DFT results

Compound; Symmetry; System; Functional; Remark; Result; observed
Mn3Si2Te6; P-31c; -; DFT-PBEsol; not the ground state; "electronic density of states near the Fermi level (within about 0.4 eV) 0.539 states/eV per atom; spin polarization P close to the Fermi level -10.42 %; maximum atom-resolved spin moment 3.971 Bohr magnetons"; ordered moment 4.2 μB (single crystal, for Mn, 4 K, single-crystal neutron diffraction)
TiNi₂Si₃; R3m; on the lattice of VNi2Si3; DFT-PBEsol; -; electronic density of states near the Fermi level (within about 0.2 eV) 0.319 states/eV per atom; -
HfFe2Al; Pm-3m; -; TM; doubtful: it includes the strain energy of another functional's geometry; formation enthalpy -0.30 eV/atom; -
Li2CaPH; Cmcm; -; r2SCAN+rVV10; -; effective mass of electrons 1.03 m_0; -
Y₂Ru₂O₇; Fd3̄m; -3% biaxial strain in the (001) plane, other dimensions held; DFT-r2SCAN; -; "mean nearest-neighbour (NN) spacing 2.020 Å; min. O–1NN distance 1.967 Å; longest O–neighbour distance in the first coordination sphere 2.157 Å"; -
WO₃; Pbcn; at 4 GPa; DFT-r2SCAN; doubtful: the result may have an error that comes from the set-up or the analysis; effective mass of electrons 0.45 m_0; WO3 (P21/c) at ambient pressure: electron mass 0.9 m_e (298 K, approximate value)
GaAl₄N₂P₃; I4̄m2; -0.5% uniaxial strain along [001]; TM; -; "total energy per atom referenced to zero strain 0.096 meV per atom; uniaxial tensile stress (negative in compression) -0.338 GPa"; -
Cs₂PdF₃Br; Amm2; -2.25% biaxial strain in the (001) plane; SevenNet-0+D3(BJ) (machine-learned potential); -; volume per atom 26.1 Å³ per atom; -
rock-salt InN; -; -; TM; doubtful: the gap is so narrow that the bands may be crossed or inverted; theoretical E_gap 0.05 eV; InN (phase not stated): band gap 0.7 eV (approximate, revised value)
Mg3Pd4Ga2; P-3m1; +2.4% biaxial strain in the (0001) plane, other dimensions held; HSE12; -; half-trace of the in-plane stress tensor (compression negative) 5.614 GPa; -
β-SnS; Cmcm; +1% biaxial strain in the (001) plane; DFT-r2SCAN; -; volume per atom 25.0 Å³ per atom; unstrained SnS (Pnma): volume 24.19 Å³/atom (diffraction)
Zr3Se2Te4; P-3m1; -; DFT (LDA); -; formation enthalpy -1.04 eV/atom; -